Relaxed structures from a DFT study of Ti on Zr's site in ZrO2 (Pca21)

They can include metastable forms and reference structures, such as a clean host or a free molecule. Learned potentials proposed many of the starting structures, and made any amorphous part.

A periodic cell (O64TiZr31, charge -4), relaxed in r2SCAN with forces of up to 0.14 eV/Å left:
96
Lattice="10.5722 0 0 5.2861 -10.1442 0 5.2861 0 -10.1948" pbc="T T T"
Zr 16.009 -8.947 -10.194
Zr 10.743 -3.866 -10.187
Zr 16.051 -3.879 -10.181
Ti 10.965 -8.883 -10.036
O 19.919 -9.92 -8.982
O 14.64 -9.979 -8.944
O 11.999 -5.286 -8.866
O 17.292 -5.295 -8.894
O 9.355 -4.88 -8.928
O 14.638 -4.877 -8.924
O 11.986 -0.222 -8.906
O 6.673 -0.299 -8.824
O 16.571 -7.976 -8.375
O 13.946 -7.265 -8.415
O 5.988 -2.919 -8.352
O 11.291 -2.894 -8.371
O 8.645 -2.205 -8.367
O 13.928 -2.191 -8.392
O 11.267 -7.97 -8.309
O 8.627 -7.233 -8.346
Zr 13.021 -8.954 -7.676
Zr 18.37 -8.966 -7.693
Zr 15.701 -6.254 -7.663
Zr 10.411 -1.179 -7.661
Zr 5.113 -1.135 -7.688
Zr 10.416 -6.241 -7.639
Zr 7.76 -3.886 -7.638
Zr 13.065 -3.875 -7.645
O 9.171 -9.951 -6.389
O 14.467 -9.967 -6.401
O 9.161 -4.885 -6.365
O 14.45 -4.881 -6.37
O 11.826 -0.212 -6.361
O 6.514 -5.295 -6.332
O 11.802 -5.26 -6.323
O 6.528 -0.235 -6.312
O 7.241 -7.963 -5.85
O 15.15 -7.283 -5.864
O 12.522 -7.953 -5.808
O 9.871 -7.266 -5.807
O 7.238 -2.902 -5.806
O 12.52 -2.877 -5.821
O 4.579 -2.206 -5.834
O 9.878 -2.203 -5.839
Zr 10.772 -8.955 -5.093
Zr 16.044 -8.961 -5.138
Zr 8.098 -6.258 -5.096
Zr 13.397 -6.248 -5.095
Zr 5.463 -3.889 -5.087
Zr 10.756 -3.874 -5.07
Zr 8.11 -1.167 -5.109
Zr 13.404 -1.17 -5.108
O 14.658 -9.949 -3.865
O 9.358 -9.969 -3.843
O 6.74 -5.256 -3.787
O 12.003 -5.287 -3.777
O 9.366 -4.886 -3.825
O 14.662 -4.903 -3.812
O 6.723 -0.213 -3.776
O 11.998 -0.215 -3.799
O 5.993 -7.948 -3.352
O 11.278 -7.969 -3.268
O 8.647 -7.256 -3.283
O 13.923 -7.258 -3.276
O 5.996 -2.879 -3.273
O 11.29 -2.882 -3.262
O 3.362 -2.202 -3.29
O 8.663 -2.2 -3.305
Zr 13.068 -8.957 -2.54
Zr 7.726 -8.936 -2.534
Zr 5.14 -6.307 -2.492
Zr 10.419 -6.253 -2.549
Zr 7.774 -3.86 -2.544
Zr 13.055 -3.886 -2.535
Zr 5.118 -1.17 -2.548
Zr 10.422 -1.134 -2.514
O 14.349 -10.057 -1.369
O 9.147 -9.94 -1.289
O 3.869 -4.904 -1.267
O 9.157 -4.871 -1.283
O 11.809 -5.28 -1.236
O 6.504 -5.24 -1.231
O 1.227 -0.187 -1.203
O 6.461 -0.181 -1.242
O 7.219 -7.878 -0.814
O 12.502 -7.965 -0.722
O 4.587 -7.334 -0.722
O 9.876 -7.256 -0.738
O 1.939 -2.883 -0.725
O 7.214 -2.853 -0.743
O 4.559 -2.198 -0.736
O 9.868 -2.219 -0.731
Zr 13.425 -6.286 -0.006
Zr 8.087 -6.229 -0.015
Zr 2.77 -1.125 -0.001
Zr 8.111 -1.141 -0.024

A periodic cell (O64TiZr31, charge -4, atomic moments summing to 1.7 μB), relaxed in r2SCAN with forces of up to 0.18 eV/Å left:
96
Lattice="10.5722 0 0 5.2861 -10.1442 0 5.2861 0 -10.1948" pbc="T T T"
Zr 10.739 -3.863 -10.193
Zr 16.042 -3.896 -10.183
Ti 10.812 -8.967 -10.144
O 14.612 -9.955 -8.941
O 19.871 -9.928 -8.918
O 11.998 -5.26 -8.894
O 17.277 -5.283 -8.887
O 9.356 -4.877 -8.918
O 14.633 -4.885 -8.922
O 6.69 -0.262 -8.852
O 11.967 -0.202 -8.912
O 16.562 -7.966 -8.376
O 11.298 -7.942 -8.363
O 13.933 -7.266 -8.389
O 5.985 -2.903 -8.359
O 11.279 -2.88 -8.368
O 8.639 -2.201 -8.379
O 13.924 -2.189 -8.377
O 8.62 -7.232 -8.345
Zr 13.003 -8.95 -7.669
Zr 18.353 -8.964 -7.677
Zr 10.418 -6.268 -7.657
Zr 15.695 -6.253 -7.659
Zr 10.394 -1.17 -7.664
Zr 5.114 -1.14 -7.685
Zr 7.758 -3.882 -7.646
Zr 13.053 -3.877 -7.641
O 14.438 -9.959 -6.391
O 9.163 -9.944 -6.367
O 9.15 -4.881 -6.363
O 14.445 -4.88 -6.369
O 11.813 -0.223 -6.365
O 6.504 -5.277 -6.337
O 11.805 -5.294 -6.335
O 6.505 -0.206 -6.324
O 7.23 -7.957 -5.846
O 12.506 -7.958 -5.818
O 9.866 -7.266 -5.822
O 15.144 -7.27 -5.846
O 7.226 -2.886 -5.816
O 12.509 -2.888 -5.826
O 4.576 -2.196 -5.83
O 9.863 -2.197 -5.843
Zr 10.747 -8.951 -5.085
Zr 16.038 -8.962 -5.126
Zr 8.088 -6.252 -5.098
Zr 13.389 -6.249 -5.094
Zr 5.454 -3.886 -5.084
Zr 10.75 -3.881 -5.093
Zr 8.098 -1.169 -5.107
Zr 13.388 -1.171 -5.102
O 14.645 -9.951 -3.85
O 9.351 -9.965 -3.83
O 6.726 -5.26 -3.787
O 11.995 -5.266 -3.793
O 9.359 -4.884 -3.825
O 14.645 -4.897 -3.811
O 6.722 -0.191 -3.792
O 11.982 -0.191 -3.812
O 5.996 -7.932 -3.35
O 11.279 -7.958 -3.265
O 8.648 -7.269 -3.294
O 13.911 -7.267 -3.287
O 5.995 -2.873 -3.278
O 11.28 -2.877 -3.275
O 3.35 -2.19 -3.285
O 8.645 -2.191 -3.294
Zr 13.076 -8.963 -2.524
Zr 7.714 -8.939 -2.518
Zr 5.118 -6.296 -2.488
Zr 10.409 -6.249 -2.549
Zr 7.769 -3.868 -2.543
Zr 13.045 -3.877 -2.534
Zr 5.122 -1.165 -2.549
Zr 10.42 -1.145 -2.522
O 14.41 -10.012 -1.318
O 9.168 -9.93 -1.283
O 3.875 -4.857 -1.263
O 9.146 -4.892 -1.28
O 1.28 -0.254 -1.26
O 11.808 -5.297 -1.244
O 6.506 -5.242 -1.243
O 6.506 -0.217 -1.245
O 7.219 -7.903 -0.793
O 12.496 -7.975 -0.715
O 4.549 -7.27 -0.743
O 9.867 -7.258 -0.731
O 1.941 -2.901 -0.718
O 7.217 -2.866 -0.729
O 4.564 -2.184 -0.741
O 9.861 -2.222 -0.731
Zr 10.736 -8.955 -0.01
Zr 8.069 -6.261 -0.011
Zr 13.426 -6.279 -0.008
Zr 2.778 -1.141 -0.015
Zr 8.118 -1.144 -0.005

A periodic cell (O64TiZr31, charge -4), relaxed in HSE06:
96
Lattice="10.5722 0 0 5.2861 -10.1442 0 5.2861 0 -10.1948" pbc="T T T"
Zr 16.012 -8.974 -10.169
Zr 16.081 -3.872 -10.187
Zr 8.096 -1.169 -10.174
Ti 11.133 -8.901 -9.958
O 19.955 -9.951 -8.954
O 14.693 -10.021 -8.916
O 12.005 -5.266 -8.925
O 17.321 -5.266 -8.895
O 9.383 -4.881 -8.933
O 14.67 -4.89 -8.936
O 12.037 -0.179 -8.907
O 6.676 -0.329 -8.826
O 11.293 -2.873 -8.495
O 16.574 -7.944 -8.376
O 13.944 -7.241 -8.392
O 8.663 -2.226 -8.361
O 13.969 -2.217 -8.429
O 8.635 -7.237 -8.34
O 5.994 -2.911 -8.347
O 11.238 -7.951 -8.227
Zr 13.009 -8.952 -7.69
Zr 18.378 -8.958 -7.674
Zr 15.695 -6.248 -7.652
Zr 13.052 -3.866 -7.691
Zr 5.105 -1.157 -7.674
Zr 10.393 -6.215 -7.605
Zr 7.767 -3.894 -7.63
Zr 10.456 -1.253 -7.581
O 9.138 -9.973 -6.382
O 14.433 -9.986 -6.397
O 11.829 -5.229 -6.358
O 9.094 -4.956 -6.41
O 14.44 -4.826 -6.386
O 11.78 -0.1 -6.382
O 6.467 -5.243 -6.35
O 6.494 -0.174 -6.343
O 12.418 -2.656 -6.123
O 7.229 -7.919 -5.854
O 15.135 -7.25 -5.865
O 12.507 -7.922 -5.763
O 9.87 -7.261 -5.794
O 7.215 -2.881 -5.816
O 4.57 -2.204 -5.816
O 9.873 -2.215 -5.822
Zr 10.791 -8.925 -5.085
Zr 16.004 -8.933 -5.15
Zr 8.093 -6.242 -5.096
Zr 5.439 -3.897 -5.071
Zr 8.131 -1.192 -5.112
Zr 13.408 -1.204 -5.091
Zr 13.386 -6.152 -5.044
Zr 10.959 -3.872 -4.95
O 14.671 -9.961 -3.865
O 9.36 -9.96 -3.839
O 6.758 -5.236 -3.818
O 14.721 -4.987 -3.779
O 9.349 -4.89 -3.821
O 6.737 -0.215 -3.809
O 12.005 -0.213 -3.811
O 11.893 -5.511 -3.689
O 6.006 -7.961 -3.372
O 8.64 -7.289 -3.298
O 6.006 -2.871 -3.28
O 3.393 -2.183 -3.301
O 8.667 -2.201 -3.309
O 11.23 -8.043 -3.206
O 13.945 -7.307 -3.219
O 11.282 -2.868 -3.181
Zr 7.739 -8.966 -2.565
Zr 7.791 -3.877 -2.577
Zr 13.036 -3.942 -2.642
Zr 5.112 -1.174 -2.565
Zr 13.036 -8.97 -2.54
Zr 10.372 -6.272 -2.534
Zr 10.396 -1.129 -2.491
Zr 5.16 -6.384 -2.417
O 14.273 -10.13 -1.398
O 9.112 -9.948 -1.281
O 6.514 -5.197 -1.282
O 3.873 -4.93 -1.273
O 9.143 -4.9 -1.275
O 11.793 -5.259 -1.224
O 6.42 -0.175 -1.244
O 1.216 -0.109 -1.21
O 7.165 -7.781 -0.922
O 7.226 -2.852 -0.769
O 4.558 -2.197 -0.765
O 12.512 -7.97 -0.702
O 4.62 -7.298 -0.652
O 9.851 -7.286 -0.697
O 1.937 -2.84 -0.706
O 9.876 -2.219 -0.727
Zr 5.44 -3.878 -0.055
Zr 13.436 -6.292 -0.001
Zr 8.112 -6.248 0
Zr 8.101 -1.169 -0.007

A periodic cell (O64TiZr31, charge -4, net moment 2 μB), relaxed in HSE06:
96
Lattice="10.5722 0 0 5.2861 -10.1442 0 5.2861 0 -10.1948" pbc="T T T"
Zr 16.019 -8.978 -10.167
Zr 16.073 -3.869 -10.182
Zr 8.084 -1.169 -10.178
Zr 13.399 -1.173 -10.194
Ti 10.802 -8.96 -10.112
O 14.681 -9.999 -8.89
O 19.892 -9.97 -8.886
O 12.008 -5.261 -8.935
O 17.316 -5.254 -8.888
O 9.384 -4.893 -8.944
O 14.671 -4.91 -8.934
O 12.02 -0.192 -8.904
O 6.737 -0.24 -8.835
O 11.286 -2.874 -8.497
O 16.587 -7.936 -8.377
O 8.659 -7.263 -8.368
O 13.946 -7.292 -8.402
O 6.004 -2.881 -8.35
O 13.981 -2.235 -8.44
O 11.331 -7.934 -8.269
O 8.666 -2.223 -8.348
Zr 18.357 -8.965 -7.658
Zr 15.696 -6.248 -7.657
Zr 13.048 -3.869 -7.703
Zr 5.129 -1.14 -7.672
Zr 13.029 -8.945 -7.608
Zr 10.411 -6.26 -7.639
Zr 7.78 -3.896 -7.632
Zr 10.45 -1.256 -7.581
O 14.414 -9.982 -6.354
O 6.466 -5.241 -6.358
O 11.828 -5.238 -6.369
O 9.099 -4.964 -6.419
O 14.438 -4.827 -6.395
O 11.754 -0.081 -6.384
O 9.128 -9.978 -6.349
O 6.482 -0.181 -6.321
O 12.403 -2.639 -6.148
O 15.13 -7.248 -5.87
O 7.226 -7.906 -5.847
O 12.516 -7.943 -5.763
O 9.884 -7.274 -5.807
O 7.218 -2.885 -5.812
O 4.57 -2.204 -5.827
O 9.87 -2.212 -5.804
Zr 10.767 -8.936 -5.058
Zr 16.012 -8.926 -5.121
Zr 8.107 -6.238 -5.093
Zr 13.375 -6.144 -5.059
Zr 5.442 -3.892 -5.088
Zr 8.128 -1.206 -5.082
Zr 13.404 -1.221 -5.075
Zr 10.959 -3.873 -4.969
O 9.371 -9.971 -3.813
O 14.672 -9.958 -3.828
O 6.751 -5.233 -3.831
O 14.701 -4.968 -3.802
O 9.349 -4.884 -3.824
O 6.748 -0.206 -3.795
O 12.005 -0.183 -3.844
O 11.889 -5.501 -3.694
O 6.02 -7.942 -3.345
O 8.654 -7.296 -3.304
O 13.934 -7.306 -3.275
O 6 -2.876 -3.284
O 3.39 -2.172 -3.281
O 8.652 -2.192 -3.281
O 11.246 -8.038 -3.201
O 11.273 -2.858 -3.193
Zr 7.792 -3.887 -2.573
Zr 13.022 -3.929 -2.644
Zr 7.739 -8.975 -2.526
Zr 13.057 -8.958 -2.527
Zr 5.125 -6.338 -2.469
Zr 10.369 -6.277 -2.528
Zr 5.128 -1.177 -2.546
Zr 10.422 -1.123 -2.491
O 14.374 -10.038 -1.311
O 9.158 -9.94 -1.255
O 6.507 -5.221 -1.293
O 3.869 -4.879 -1.294
O 9.134 -4.91 -1.277
O 1.304 -0.245 -1.282
O 11.788 -5.256 -1.229
O 6.478 -0.182 -1.244
O 7.235 -7.863 -0.845
O 7.227 -2.858 -0.769
O 4.571 -2.185 -0.751
O 12.506 -7.966 -0.705
O 9.876 -7.279 -0.692
O 4.535 -7.235 -0.745
O 1.947 -2.872 -0.678
O 9.871 -2.217 -0.732
Zr 5.438 -3.882 -0.059
Zr 8.087 -6.279 -0.013
Zr 13.419 -6.263 -0.02

A periodic cell (O64TiZr31, charge -4, net moment 2 μB), relaxed in HSE06:
96
Lattice="10.5722 0 0 5.2861 -10.1442 0 5.2861 0 -10.1948" pbc="T T T"
Zr 10.734 -3.866 -10.192
Zr 16.047 -3.883 -10.171
Zr 13.396 -1.155 -10.191
Ti 10.797 -8.965 -10.14
O 14.624 -9.973 -8.935
O 19.857 -9.972 -8.904
O 17.295 -5.263 -8.881
O 12.014 -5.241 -8.899
O 9.368 -4.892 -8.923
O 14.654 -4.898 -8.92
O 11.968 -0.199 -8.909
O 6.707 -0.256 -8.837
O 16.572 -7.955 -8.384
O 8.639 -7.261 -8.367
O 13.943 -7.278 -8.401
O 5.993 -2.886 -8.363
O 11.286 -2.871 -8.383
O 8.649 -2.218 -8.384
O 13.934 -2.222 -8.389
O 11.322 -7.911 -8.325
Zr 18.346 -8.97 -7.673
Zr 15.696 -6.255 -7.65
Zr 10.389 -1.182 -7.654
Zr 5.11 -1.144 -7.668
Zr 13.003 -8.948 -7.649
Zr 10.414 -6.265 -7.645
Zr 7.753 -3.879 -7.629
Zr 13.051 -3.879 -7.635
O 9.146 -9.958 -6.364
O 14.435 -9.975 -6.386
O 9.132 -4.897 -6.358
O 14.43 -4.889 -6.371
O 11.801 -0.205 -6.368
O 6.497 -5.276 -6.33
O 11.785 -5.27 -6.338
O 6.493 -0.197 -6.314
O 7.223 -7.946 -5.858
O 15.143 -7.279 -5.858
O 9.856 -2.214 -5.853
O 12.51 -7.951 -5.813
O 9.86 -7.277 -5.83
O 7.217 -2.872 -5.826
O 12.5 -2.873 -5.839
O 4.564 -2.208 -5.833
Zr 16.04 -8.958 -5.12
Zr 10.752 -8.944 -5.073
Zr 8.092 -6.262 -5.083
Zr 13.388 -6.248 -5.09
Zr 5.458 -3.882 -5.08
Zr 10.751 -3.877 -5.078
Zr 8.099 -1.173 -5.097
Zr 13.391 -1.177 -5.09
O 14.66 -9.959 -3.851
O 9.372 -9.986 -3.833
O 12.002 -5.266 -3.786
O 6.752 -5.231 -3.795
O 9.376 -4.897 -3.821
O 14.659 -4.91 -3.818
O 6.737 -0.179 -3.781
O 11.999 -0.165 -3.831
O 6.002 -7.916 -3.357
O 11.284 -7.95 -3.269
O 8.663 -7.285 -3.305
O 13.921 -7.279 -3.304
O 5.998 -2.862 -3.286
O 11.283 -2.854 -3.292
O 3.35 -2.195 -3.285
O 8.647 -2.21 -3.311
Zr 13.067 -8.954 -2.519
Zr 7.716 -8.942 -2.514
Zr 5.11 -6.289 -2.489
Zr 10.409 -6.252 -2.537
Zr 7.767 -3.863 -2.535
Zr 13.034 -3.874 -2.528
Zr 5.119 -1.171 -2.537
Zr 10.418 -1.146 -2.521
O 14.377 -10.045 -1.331
O 9.162 -9.929 -1.28
O 3.858 -4.854 -1.267
O 9.13 -4.901 -1.277
O 1.296 -0.269 -1.281
O 11.796 -5.288 -1.231
O 6.488 -5.229 -1.247
O 6.487 -0.197 -1.24
O 7.223 -7.868 -0.834
O 4.519 -7.243 -0.782
O 12.497 -7.968 -0.718
O 9.87 -7.262 -0.731
O 1.934 -2.893 -0.72
O 7.206 -2.856 -0.739
O 4.563 -2.188 -0.743
O 9.853 -2.233 -0.747
Zr 10.734 -8.955 0.001
Zr 8.075 -6.264 -0.001
Zr 13.423 -6.272 -0.009
Zr 2.779 -1.146 -0.007

A periodic cell (O64TiZr31, charge -4), relaxed in DD-RSH-CAM with forces of up to 0.13 eV/Å left:
96
Lattice="10.5722 0 0 5.2861 -10.1442 0 5.2861 0 -10.1948" pbc="T T T"
Zr 16.01 -8.97 -10.156
Zr 13.396 -6.252 -10.185
Zr 18.718 -6.291 -10.189
Zr 16.082 -3.864 -10.175
Zr 8.093 -1.179 -10.167
Zr 13.386 -1.181 -10.185
Ti 11.136 -8.906 -9.952
O 14.706 -10.035 -8.912
O 19.972 -9.976 -8.943
O 12.03 -5.243 -8.919
O 17.342 -5.245 -8.886
O 9.405 -4.904 -8.931
O 14.693 -4.908 -8.934
O 12.055 -0.16 -8.906
O 6.694 -0.317 -8.81
O 11.307 -2.851 -8.509
O 16.585 -7.928 -8.392
O 8.647 -7.259 -8.362
O 13.957 -7.257 -8.406
O 6.004 -2.895 -8.363
O 8.677 -2.244 -8.381
O 13.983 -2.242 -8.444
O 11.254 -7.932 -8.237
Zr 18.377 -8.957 -7.665
Zr 13.006 -8.944 -7.675
Zr 13.054 -3.86 -7.676
Zr 5.111 -1.157 -7.667
Zr 15.698 -6.253 -7.641
Zr 10.393 -6.224 -7.597
Zr 7.769 -3.885 -7.619
Zr 10.454 -1.256 -7.567
O 9.112 -9.993 -6.375
O 14.407 -9.999 -6.39
O 11.808 -5.22 -6.352
O 9.064 -4.984 -6.415
O 14.421 -4.842 -6.385
O 11.751 -0.078 -6.379
O 6.443 -5.222 -6.349
O 6.471 -0.156 -6.332
O 12.416 -2.636 -6.135
O 7.215 -7.899 -5.874
O 15.125 -7.261 -5.877
O 12.5 -7.908 -5.779
O 9.857 -7.279 -5.812
O 7.205 -2.861 -5.836
O 4.562 -2.217 -5.832
O 9.868 -2.229 -5.837
Zr 10.791 -8.918 -5.073
Zr 16.002 -8.926 -5.13
Zr 8.09 -6.247 -5.083
Zr 5.433 -3.891 -5.063
Zr 8.135 -1.201 -5.096
Zr 13.409 -1.21 -5.078
Zr 13.378 -6.149 -5.038
Zr 10.971 -3.867 -4.937
O 14.7 -9.983 -3.858
O 9.387 -9.978 -3.833
O 6.778 -5.213 -3.826
O 14.726 -4.996 -3.776
O 9.371 -4.904 -3.819
O 6.764 -0.199 -3.802
O 12.033 -0.193 -3.804
O 11.903 -5.504 -3.672
O 6.02 -7.942 -3.378
O 8.655 -7.305 -3.318
O 6.018 -2.854 -3.298
O 3.413 -2.196 -3.316
O 8.681 -2.224 -3.324
O 11.239 -8.029 -3.223
O 13.953 -7.325 -3.245
O 11.294 -2.849 -3.187
Zr 7.744 -8.96 -2.551
Zr 7.791 -3.878 -2.573
Zr 13.036 -3.933 -2.641
Zr 5.116 -1.179 -2.551
Zr 13.033 -8.96 -2.526
Zr 10.371 -6.275 -2.524
Zr 10.399 -1.133 -2.477
Zr 5.149 -6.388 -2.407
O 8.961 -0.014 -1.404
O 9.091 -9.969 -1.277
O 6.49 -5.185 -1.283
O 3.852 -4.94 -1.272
O 9.12 -4.919 -1.273
O 11.769 -5.241 -1.217
O 6.398 -0.156 -1.24
O 1.197 -0.098 -1.206
O 7.165 -7.771 -0.922
O 7.217 -2.84 -0.786
O 4.552 -2.212 -0.777
O 12.5 -7.952 -0.722
O 4.6 -7.303 -0.678
O 9.84 -7.304 -0.711
O 1.93 -2.823 -0.717
O 9.866 -2.232 -0.739
Zr 5.438 -3.877 -0.042

A periodic cell (O64TiZr31, charge -4, net moment 2 μB), relaxed in DD-RSH-CAM:
96
Lattice="10.5722 0 0 5.2861 -10.1442 0 5.2861 0 -10.1948" pbc="T T T"
Zr 16.014 -8.972 -10.157
Zr 16.072 -3.863 -10.17
Zr 8.081 -1.173 -10.168
Zr 13.392 -1.182 -10.183
Ti 10.793 -8.95 -10.103
O 14.702 -10.015 -8.885
O 19.904 -10 -8.873
O 12.036 -5.242 -8.931
O 17.338 -5.236 -8.879
O 9.408 -4.913 -8.944
O 14.695 -4.927 -8.931
O 12.041 -0.174 -8.905
O 6.761 -0.222 -8.823
O 11.301 -2.856 -8.513
O 13.991 -2.258 -8.454
O 16.601 -7.921 -8.398
O 8.674 -7.285 -8.389
O 13.957 -7.311 -8.419
O 6.014 -2.862 -8.367
O 8.676 -2.242 -8.368
O 11.352 -7.909 -8.261
Zr 13.051 -3.863 -7.69
Zr 5.13 -1.143 -7.66
Zr 18.36 -8.965 -7.65
Zr 13.03 -8.939 -7.589
Zr 10.41 -6.265 -7.627
Zr 15.7 -6.256 -7.648
Zr 7.778 -3.889 -7.619
Zr 10.452 -1.263 -7.573
O 6.439 -5.224 -6.355
O 11.809 -5.222 -6.357
O 9.062 -4.995 -6.427
O 14.417 -4.848 -6.395
O 11.726 -0.062 -6.39
O 9.104 -9.999 -6.343
O 14.391 -9.999 -6.346
O 6.457 -0.162 -6.315
O 12.391 -2.619 -6.16
O 7.215 -7.89 -5.867
O 15.12 -7.266 -5.885
O 12.508 -7.931 -5.769
O 9.874 -7.291 -5.821
O 7.205 -2.867 -5.832
O 4.558 -2.223 -5.842
O 9.858 -2.228 -5.823
Zr 16.011 -8.924 -5.111
Zr 8.102 -6.249 -5.082
Zr 13.372 -6.151 -5.051
Zr 5.44 -3.89 -5.078
Zr 8.128 -1.215 -5.066
Zr 13.408 -1.233 -5.059
Zr 10.763 -8.931 -5.043
Zr 10.965 -3.862 -4.954
O 9.398 -9.989 -3.806
O 14.699 -9.978 -3.826
O 6.773 -5.213 -3.834
O 14.713 -4.981 -3.801
O 9.37 -4.901 -3.82
O 6.773 -0.191 -3.787
O 12.034 -0.163 -3.843
O 11.905 -5.488 -3.679
O 6.031 -7.926 -3.357
O 8.671 -7.311 -3.32
O 13.946 -7.323 -3.297
O 6.011 -2.859 -3.303
O 3.407 -2.179 -3.282
O 8.665 -2.213 -3.299
O 11.258 -8.023 -3.217
O 11.287 -2.839 -3.195
Zr 7.793 -3.885 -2.568
Zr 13.027 -3.919 -2.635
Zr 7.746 -8.969 -2.516
Zr 13.056 -8.95 -2.514
Zr 5.122 -6.343 -2.458
Zr 10.376 -6.275 -2.523
Zr 5.137 -1.181 -2.532
Zr 10.425 -1.127 -2.475
O 14.343 -10.068 -1.316
O 6.483 -5.205 -1.291
O 3.849 -4.891 -1.288
O 9.111 -4.928 -1.278
O 1.286 -0.225 -1.283
O 9.135 -9.954 -1.248
O 11.767 -5.238 -1.217
O 6.452 -0.162 -1.236
O 7.223 -7.837 -0.866
O 4.512 -7.244 -0.771
O 7.215 -2.842 -0.791
O 4.563 -2.199 -0.763
O 12.494 -7.946 -0.725
O 9.864 -7.295 -0.71
O 1.936 -2.853 -0.689
O 9.862 -2.233 -0.743
Zr 8.091 -6.282 -0.005
Zr 13.415 -6.264 -0.01
Zr 5.434 -3.877 -0.048

A periodic cell (O64TiZr31, charge -4), relaxed in DD-RSH-CAM with forces of up to 0.15 eV/Å left:
96
Lattice="10.5722 0 0 5.2861 -10.1442 0 5.2861 0 -10.1948" pbc="T T T"
Ti 10.771 -8.952 -10.158
Zr 16.004 -8.96 -10.182
Zr 13.347 -6.31 -10.157
Zr 18.719 -6.288 -10.183
Zr 13.398 -1.169 -10.185
Zr 8.055 -1.124 -10.169
O 14.646 -10.011 -8.942
O 19.86 -9.986 -8.885
O 12.042 -5.169 -8.929
O 17.316 -5.241 -8.866
O 9.391 -4.911 -8.915
O 14.669 -4.928 -8.909
O 11.991 -0.184 -8.916
O 6.691 -0.213 -8.842
O 11.378 -7.761 -8.453
O 16.582 -7.95 -8.385
O 8.652 -7.286 -8.363
O 13.958 -7.307 -8.407
O 5.998 -2.857 -8.359
O 11.288 -2.839 -8.396
O 8.644 -2.227 -8.384
O 13.956 -2.235 -8.415
Zr 18.36 -8.987 -7.66
Zr 13.065 -3.872 -7.653
Zr 10.385 -1.175 -7.656
Zr 12.913 -8.934 -7.57
Zr 10.408 -6.264 -7.633
Zr 15.694 -6.27 -7.649
Zr 7.731 -3.865 -7.615
Zr 5.118 -1.137 -7.645
O 14.432 -9.972 -6.372
O 11.762 -5.231 -6.358
O 9.101 -4.896 -6.356
O 14.392 -4.913 -6.373
O 11.759 -0.167 -6.387
O 9.109 -10.016 -6.343
O 6.448 -5.25 -6.342
O 6.546 -0.323 -6.259
O 7.219 -7.929 -5.868
O 9.85 -7.267 -5.852
O 15.128 -7.28 -5.864
O 12.494 -2.854 -5.883
O 9.837 -2.221 -5.882
O 12.516 -7.937 -5.784
O 7.224 -2.904 -5.802
O 4.556 -2.247 -5.83
Zr 10.767 -8.973 -5.106
Zr 16.029 -8.951 -5.126
Zr 8.106 -6.272 -5.088
Zr 13.394 -6.237 -5.054
Zr 5.457 -3.891 -5.061
Zr 10.736 -3.86 -5.094
Zr 8.104 -1.18 -5.087
Zr 13.381 -1.222 -5.044
O 12.034 -0.099 -3.855
O 9.39 -10.01 -3.813
O 14.697 -9.982 -3.839
O 6.805 -5.197 -3.81
O 12.009 -5.216 -3.795
O 14.713 -4.974 -3.835
O 9.413 -4.891 -3.812
O 6.763 -0.154 -3.768
O 6.025 -7.884 -3.376
O 11.31 -2.729 -3.425
O 11.311 -7.91 -3.259
O 8.69 -7.289 -3.333
O 13.936 -7.308 -3.314
O 6.004 -2.85 -3.279
O 3.362 -2.22 -3.288
O 8.655 -2.23 -3.313
Zr 7.749 -8.933 -2.538
Zr 13.046 -8.942 -2.503
Zr 5.119 -6.293 -2.486
Zr 10.426 -6.242 -2.524
Zr 7.786 -3.872 -2.525
Zr 5.111 -1.185 -2.529
Zr 10.409 -1.146 -2.503
Zr 12.939 -3.858 -2.432
O 14.344 -10.062 -1.329
O 9.127 -9.946 -1.273
O 6.462 -5.2 -1.267
O 3.86 -4.85 -1.253
O 9.102 -4.95 -1.262
O 1.289 -0.258 -1.309
O 6.441 -0.173 -1.25
O 11.856 -5.42 -1.169
O 7.217 -7.852 -0.884
O 4.487 -7.245 -0.82
O 7.191 -2.839 -0.754
O 9.835 -2.234 -0.773
O 12.502 -8.005 -0.69
O 9.856 -7.294 -0.736
O 1.933 -2.881 -0.662
O 4.54 -2.184 -0.738
Zr 5.436 -3.86 -0.002
Zr 10.764 -3.915 -0.012
